Simulation summary

Q: What does MACE-MPA-0 (machine-learned potential) give for HgCd3Zn4Te8 (R3m) (+1.2% shear strain between [0001] and [1-100])?
A: The energy relative to the unstrained cell is 0.194 meV/atom and the shear stress is 0.157 GPa.

Task: estimate the vdW-DF3-opt1 result for rhombohedral Al4O12Ti2Zr (R-3).
Answer: calculated band gap 3.16 eV

Task: estimate the LDA result for tetragonal Ru2TaTi2V2Zr (P-4m2).
Answer: net moment 0.00 μB per atom

Q: What does HSE06 give for tetragonal CdHg2MgSe4 (I-42m) ((110)-plane biaxial strain: +1%)?
A: The volume is 28.9 Å³ per atom.

Task: estimate the HSE06 result for tetragonal Cs2F6IrRb (I4/m) (remark: doubtful: it includes the strain energy of another functional's geometry).
Answer: energy of formation -2.43 eV per atom

Task: estimate the WC result for triclinic AuNi8PdSn2 (P-1).
Answer: density of states within about 0.4 eV of the Fermi level 1.349 states/eV per atom

Task: estimate the HSE06 result for tetragonal AgAlSe4Ti (I-4).
Answer: onset of strong absorption (10 per μm) 2.685 eV, reflectance at 589 nm 23.57 %, refractive index at 589 nm 2.887, extinction coefficient at 589 nm 0.000, refractive index at 193 nm 2.242 and extinction coefficient at 193 nm 1.203

Task: estimate the HSE06 result for SnBi2ZrO6 (R3).
Answer: calculated smallest direct gap 3.005 eV

Task: estimate the r²SCAN+D3(BJ) result for triclinic C10H18Br2N4S2Sn (P-1) (+1.2% uniaxial deformation along [010]) (remark: doubtful: the cells may differ in a second way, such as a distortion that only some of them made, so their differences needn't come from the stated change).
Answer: volume 11.2 Å³ per atom
Experimentally, unstrained C10H18Br2N4S2Sn (P-1) has a volume of 11.75 Å³/atom (293 K, diffraction).

Q: What does PBEsol give for tetragonal BCFeTi (P4/nmm) (remark: not the ground state)?
A: The density is 5.527 g/cm³, the mean distance to the nearest neighbour is 1.775 Å, the lattice constant a is 3.183 Å, the lattice constant c is 7.503 Å and the mean distance from the Ti site to its 5 nearest neighbours is 2.207 Å.

Q: What does SCAN+rVV10 give for tetragonal Ge2Mn2Yb (I4/mmm) ((001)-plane biaxial strain: +1.6%) (remark: not the ground state; 4f levels left out)?
A: The calculated band gap is 0.00 eV.

Task: estimate the rev-vdW-DF2 result for rocksalt OSr (Fm-3m).
Answer: volume 17.2 Å³ per atom
Experiment gives it a volume of 17.01 Å³/atom (diffraction).

Q: What does r2SCAN give for orthorhombic CoScZn (Imma)?
A: The energy of formation is -0.25 eV per atom.

Q: What does r2SCAN give for tetragonal NiPd4Ru4 (I4/mmm) (uniaxially strained by +3% along [001], zero transverse strain)?
A: The density of states within about 0.2 eV of the Fermi level is 1.496 states/eV per atom, the energy relative to the unstrained cell is 13.49 meV/atom and the uniaxial stress, positive in tension is 10.21 GPa.

Q: What does PBEsol give for cubic F6Fr2Ni (Fm-3m)?
A: The volume is 20.3 Å³ per atom.

Task: estimate the PBEsol result for MgCd7SeTe7 (Pmm2).
Answer: volume 33.3 Å³ per atom

Task: estimate the r2SCAN result for NbV2W9 (Immm).
Answer: density of states within about 0.4 eV of the Fermi level 0.426 states/eV per atom

Task: estimate the HSE06 result for LiAuH2S2 (Pm).
Answer: calculated smallest direct gap 1.778 eV

Task: estimate the GAM result for monoclinic Cd2S2SeTeZn2 (C2).
Answer: volume 27.3 Å³ per atom

Task: estimate the HSE06 result for monoclinic Al2As3Na2 (P21/c) ((010)-plane biaxial strain: +1.2%).
Answer: lattice constant a 13.28 Å, lattice constant b 6.687 Å, lattice constant c 14.65 Å, density 3.316 g/cm³, mean distance to the nearest neighbour 2.616 Å and shortest distance from Al to its first shell of neighbours 2.447 Å
As measured, Al2As3Na2 (P21/c) has a = 13.114, b = 6.71, c = 14.448 Å (diffraction structure determination, on the paper's own axes).

Q: What does MACE-MPA-0 (machine-learned potential) give for VZnCd2 (P4/mmm)?
A: The energy of formation is 0.22 eV per atom.

Q: What does PBEsol+DMFT give for tetragonal AuIn2Ti (P4/mmm)?
A: The largest lasting moment of a d shell in the paramagnet is 0.270 μB, the largest instantaneous moment of a d shell is 1.713 μB and the mass enhancement of the quasiparticles is 1.234.

Task: estimate the HSE06+D3(BJ) result for monoclinic PtS8SnTi2 (P2/m) (fixed Ti2SnPtSe8 cell).
Answer: calculated band gap 0.51 eV

Q: What does r²SCAN+D3(BJ) give for orthorhombic Ga4Sb2SnTe (Fmm2) ((001)-plane biaxial strain: +2.4%, cell clamped out of plane)?
A: The energy relative to the unstrained cell is 10.69 meV/atom and the mean in-plane stress, positive in tension is 2.355 GPa.